Calculated properties

| compound | symmetry | case | functional | remark | calculated electronic band gap [eV] | experiment |
|---|---|---|---|---|---|---|
| ordered GeSe0.5Te0.5 | Cm | Cm atomic arrangement with 39% mixed pairs | HSE06@PBE | - | 0.52 | - |
| orthorhombic PbCsBr3 | - | - | LDA | doubtful: it relaxed to a cell whose proportions differ from the given one's by over 8% | 1.89 | - |
| InVCSn | P3m1 | pressure: 2 GPa | r2SCAN | - | 0.00 | - |
| Al5ScN6 | C2/m | [010] axis strained by +2%, remaining dimensions unchanged | HSE06 | - | 3.82 | - |
| TiSi5C6 | P3m1 | +1% uniaxial strain along [11-20] | GFN1-xTB (tight binding) | - | 0.45 | - |
| TaNbO4 | Pmmm | -2.4% uniaxial strain along [010] | vdW-DF-C09 | - | 0.00 | - |
| FeB-type TiSi | Pnma | -1.5% biaxial strain in the (001) plane | optB88-vdW | - | 0.00 | unstrained TiSi (Pnma): band gap 0 eV (metallic, no gap) |
| NbFeS4 | P-6m2 | +3% (0001) biaxial strain | vdW-DF2 | - | 0.00 | - |
| 2H delafossite AlAuO2 | - | (0001) biaxial strain, ε∥ = +1%, ε⊥ = 0 | HSE06@PBE | - | 1.59 | - |
| Sn6SSe2Te3 | C2/m | -1% (001) biaxial strain | HSE06 | doubtful: the step to a band edge, which was taken from another method's bands, may not hold here | 0.00 | - |
| Cd2Ca | P63/mmc | - | r2SCAN | - | 0.00 | - |
| ordered Sn0.25Ge0.625Si0.125 | I-42m | +1% (001) biaxial strain | TPSS | - | 0.00 | - |
| Ti3GeO8 | P3m1 | - | PBE0 | - | 5.84 | - |
| LiBS2 | R3m | - | PBE | - | 1.03 | - |
| anatase TiO2 | I41/amd | -0.8% (100) biaxial strain | r2SCAN | - | 2.52 | unstrained TiO2 (anatase, I41/amd): band gap 3.2 eV |
| zinc-blende HgSe | F-43m | (111) biaxial strain, ε∥ = +2.4%, ε⊥ = 0 | PBE | - | 0.00 | unstrained HgSe (F-43m): band gap 0.0 eV (zero-gap material) |
| GaIn3Se2S2 | P3m1 | (0001) biaxial strain, ε∥ = -3.6%, ε⊥ = 0 | PBE+D3(BJ) | - | 1.20 | - |
| SnO2 | I41/amd | in the unit cell of TiO2 | GW (G0W0 from PBE) | - | 5.53 | unstrained SnO2 (rutile, P42/mnm): band gap 3.54 eV (298 K, direct) |
| CsAgO | I4/mmm | started as I4/m | HSE06@PBE | - | 2.95 | - |
| SnHfSr2O6 | P4/mmm | pressure: 5 GPa | PBE0@PBE | - | 5.48 | - |
| WSeS | P-6m2 | - | PBE+D3(BJ) | - | 0.57 | WSeS (P3m1): optical gap 1.84 eV (film, 1 layer, photoluminescence band centre) |
| Al4Ni3Co | Im-3m | - | r2SCAN | - | 0.00 | - |
| Ba2ZrHfO6 | P4/mmm | started as P4/mmm | HSE06@PBE | - | 5.09 | - |
| Al2NiCo | R3m | - | r2SCAN | - | 0.00 | - |